DFT-LDA gives a zirconium-on-magnesium substitution (ZrMg) (3-fold site) in Mg3BN3 [P6_3/mmc] (1 of 18 replaced) a maximum site-projected spin moment of 0.000 μB.
AK13 predicts that BaAgCrTe3 [P2_1/m] has a maximum site-projected spin moment of 3.600 μB.
rVV10 predicts that a neutral Ca vacancy in CaH2O2 [P-3m1] (45-atom cell) (remark: doubtful: the result may have an error that comes from the set-up or the analysis) has a maximum site-projected spin moment of 0.089 μB.
optPBE-vdW predicts that Ba3Gd4O9 [R3] has a maximum site-projected spin moment of 6.769 μB.
GGA-PBEsol predicts that CuWO3F2 [P2_1/m] has a maximum site-projected spin moment of 0.679 μB.
HSE predicts that a gallium-on-tin substitution (GaSn) in a sheet of Sn2HfF8 (1 of 8 replaced) (remark: doubtful) has a maximum site-projected spin moment of 0.229 μB.
mTASK predicts that LaCrP2O8 [P-3] has a maximum site-projected spin moment of 3.073 μB.
rev-vdW-DF2 predicts that RuInI6 [C2] has a maximum site-projected spin moment of 0.632 μB.
r²SCAN+SOC gives the (010) surface of Na3ErCl6 [P21/c] (3.6 Å film) a maximum site-projected spin moment of 2.813 μB and a largest single-atom μ_orb (magnitude) of 0.953 μB.
HISS gives Rb2AgVSe4(100) [Fddd] (slab thickness = 5.9 Å) a maximum site-projected spin moment of 2.088 μB.
r²SCAN predicts that a bismuth-on-magnesium substitution (BiMg) in BaMgH4 [Cmcm] (1 of 8 replaced) (remark: doubtful) has a maximum site-projected spin moment of 0.098 μB.
r²SCAN+rVV10 predicts that PtNi3O6 [R3] has a maximum site-projected spin moment of 1.604 μB.
r²SCAN-L gives a rubidium-on-cesium substitution (RbCs) in Cs2NaErF6 [I4/mmm] (1 of 6 replaced) (remark: not the ground state) a maximum site-projected spin moment of 2.902 μB.
r²SCAN predicts that Rb3CrF6 [Fm-3m] has a maximum site-projected spin moment of 2.546 μB.
r²SCAN gives a molybdenum-on-aluminum substitution (MoAl) in ScAlO3 perovskite (1 of 8 replaced) (remark: doubtful: two programs disagree under PBEsol) a maximum site-projected spin moment of 1.734 μB.
HSEsol predicts that tetragonal GdNbO4 has a maximum site-projected spin moment of 6.945 μB.
v2-sregTM predicts that Ba3NiN2O [P4/mmm] has a maximum site-projected spin moment of 0.986 μB.
HSE gives a neutral missing oxygen atom (VO) in Sr2FeNiO6 [Fm-3m] (40-site supercell) a maximum site-projected spin moment of 3.333 μB.
HSE predicts that a bismuth-on-tellurium substitution (BiTe) in K3TeH [Pm-3m] (1 of 8 replaced) (remark: doubtful: differences from other cells or methods may come from unequal k-meshes, smearings or other settings) has a maximum site-projected spin moment of 0.341 μB.
HSE predicts that a freestanding sheet of CrClBr2 [C2/m] (1-layer) has a maximum site-projected spin moment of 2.821 μB.
HISS predicts that NpS(110) [Fm-3m] (slab thickness = 9.6 Å) has a maximum site-projected spin moment of 3.660 μB.
r²SCAN+D3(BJ) predicts that a zinc-on-indium substitution (ZnIn) in InGa5S6 [P3m1] (1 of 4 replaced) has a maximum site-projected spin moment of 0.086 μB.
SOGGA gives Gd2Si2O7 [P21/c] a maximum site-projected spin moment of 6.786 μB.
BLYP predicts that K3ReH6 [Fm-3m] has a maximum site-projected spin moment of 1.751 μB.
N12 predicts that Sc2CrF8(110) [C2/m] (slab thickness = 10.2 Å) has a maximum site-projected spin moment of 3.649 μB.
PBEsol+SOC predicts that Pt6Ni5Al [C2/m] (remark: doubtful: the run may have ended in a false, metastable or unconverged electronic or spin state) has a maximum site-projected spin moment of 0.472 μB and a largest single-atom μ_orb (magnitude) of 0.054 μB.
GGA-PBEsol predicts that Al2VO5(001) [Cmcm] (slab thickness = 9.6 Å) has a maximum site-projected spin moment of 0.748 μB.
When CuWO4 (P-1) is measured, the ordered moment is 0.67 μB (triclinic cuproscheelite, for Cu). PBEsol+U gives triclinic CuWO4 [P-1] (remark: not the ground state) a maximum site-projected spin moment of 0.000 μB.
GGA-PBEsol predicts that FePtCu(100) [Imm2] (slab thickness = 4.0 Å) (remark: doubtful: the result may have an error that comes from the set-up or the analysis) has a maximum site-projected spin moment of 3.083 μB.
r²SCAN+D3(BJ) predicts that a tellurium-on-bromine substitution (TeBr) in WCl3Br [C2/m] (1 of 6 replaced) has a maximum site-projected spin moment of 0.320 μB.
r²SCAN predicts that K3LiIrO4 [C2/c] has a maximum site-projected spin moment of 1.372 μB.
r²SCAN+rVV10 predicts that ZnMoF6(11-20) [R-3] (slab thickness = 7.8 Å) has a maximum site-projected spin moment of 1.846 μB.